Calculated properties

According to DFT-PBE, the (0001) surface of hcp Ir in P63/mmc (11.1 Å film) has a calculated electronic band gap of 0.0 eV. Experiment gives bulk Ir (fcc, Fm-3m) a band gap of 0 eV (a metal, no gap). According to HSE06@PBE, AlGaO3 in R-3, no. 148 has a calculated electronic band gap of 5.2 eV. As measured, AlGaO3 (alloy, R-3c) has a band gap of 6.45 eV (film, XPS energy-loss onset). At the DFT (r2SCAN) level, ordered In0.25Ga0.75N in Cm, no. 8 shows a calculated electronic band gap of 1.5 eV. Experiment gives In0.25Ga0.75N (alloy, wurtzite, P63mc) a band gap of 2.71 eV (film, spectroscopic ellipsometry). According to DFT (LDA), a (11-20)-oriented surface of GaAl2PAs2 in P3m1, no. 156 (4.0 Å film) has a calculated electronic band gap of 1.8 eV. According to MS2, a 2D slab of Ge2CrMoTe6 has a calculated electronic band gap of 0.4 eV. According to DFT (LDA), the (001) surface of RuAl in P213 (7.1 Å film) has a calculated electronic band gap of 0.0 eV. As measured, bulk RuAl (Pm-3m) has a band gap of 0 eV (metallic, no gap). At the mBJ level, ordered Ga0.5In0.5ScO3 in R3, no. 146 shows a calculated electronic band gap of 5.2 eV. At the PBE0@PBE level, a 2D slab of HfZr2S6 shows a calculated electronic band gap of 2.9 eV. At the vdW-DF2 level, Sc3C2F in P-3m1 shows a calculated electronic band gap of 0.5 eV. At the HSE06@PBE level, CsICl2 in R-3m shows a calculated electronic band gap of 3.2 eV. At the DFT (r2SCAN) level, a (110)-oriented surface of zinc-blende BP (11.2 Å film) shows a calculated electronic band gap of 0.5 eV. When bulk BP (F-43m) is measured, the band gap is 2.1 eV. At the HSE06@PBE level, a (110)-oriented surface of argutite (GeO2) (6.3 Å film) shows a calculated electronic band gap of 3.4 eV. When bulk GeO2 (rutile, P42/mnm) is measured, the band gap is 4.6 eV. At the HSE06@PBE level, a (110)-oriented surface of chalcopyrite-type LiPN2 (9.7 Å film) shows a calculated electronic band gap of 4.4 eV. At the DFT-PBE level, MgAl5 in C2/m, no. 12 shows a calculated electronic band gap of 0.0 eV. According to HSE06@PBE, KF in Fm-3m, no. 225 has a calculated electronic band gap of 8.1 eV. When KF (Fm-3m) is measured, the band gap is 11.0 eV (rock-salt, approximate). At the GW (G0W0 from PBE) level, ordered Hf0.25Zr0.25Ti0.5O2 in Cm, no. 8 shows a calculated electronic band gap of 4.4 eV. At the DFT-PBE level, a (11-20)-oriented surface of CuPt-ordered In0.5Ga0.5Sb (9.1 Å film) shows a calculated electronic band gap of 0.6 eV. When bulk In0.5Ga0.5Sb (alloy, F-43m) is measured, the band gap is 0.34 eV. According to DFT (r2SCAN), Pd2GeSi in P21 has a calculated electronic band gap of 0.0 eV. According to DFT-PBEsol, vacancy-ordered double perovskite Rb2PtCl6 has a calculated electronic band gap of 1.8 eV. At the HSE03 level, BiSbSTe2 in R3m, no. 160 shows a calculated electronic band gap of 0.6 eV. According to hybrid DFT (HSE06), ThTe3 in P21/m, no. 11 has a calculated electronic band gap of 1.1 eV. At the HSE06@PBE level, SiSn in P-6m2 shows a calculated electronic band gap of 0.6 eV. At the DFT-PBEsol level, a (100)-oriented surface of YMnAs2 in P4/nmm, no. 129 (7.7 Å film) shows a calculated electronic band gap of 0.0 eV. At the PBE0@PBE level, a (100)-oriented surface of ordered Ge0.5Si0.5O2 in Cmmm, no. 65 (9.2 Å film) shows a calculated electronic band gap of 5.4 eV. At the hybrid DFT (HSE06) level, a 2D slab of ordered TiTe1.5S0.5 shows a calculated electronic band gap of 0.2 eV. At the TASK level, ordered In0.75Ga0.25N in P-43m, no. 215 shows a calculated electronic band gap of 0.6 eV. According to HSE06@PBE, a (001)-oriented surface of β-Li2SO4 in P21/c, no. 14 (7.9 Å film) has a calculated electronic band gap of 7.4 eV. According to r2SCAN+D3(BJ), In2GaP2As in Cm, no. 8 has a calculated electronic band gap of 0.6 eV. At the hybrid DFT (HSE06) level, ordered Cd0.5Mg0.5Te in P-4m2, no. 115 shows a calculated electronic band gap of 2.4 eV. At the DFT (r2SCAN) level, a (100)-oriented surface of LaLuO3 in P21/m, no. 11 (11.9 Å film) shows a calculated electronic band gap of 3.7 eV. In the lab, LaLuO3 (Pnma) shows an optical gap of 5.6 eV (at an unstated temperature, on a single crystal). At the DFT-PBEsol level, a (100)-oriented surface of NiCo2Si6 in Immm, no. 71 (5.7 Å film) shows a calculated electronic band gap of 0.0 eV. At the DFT (r2SCAN) level, a (110) film of InP (about 8 Å thick) shows a calculated electronic band gap of 0.0 eV.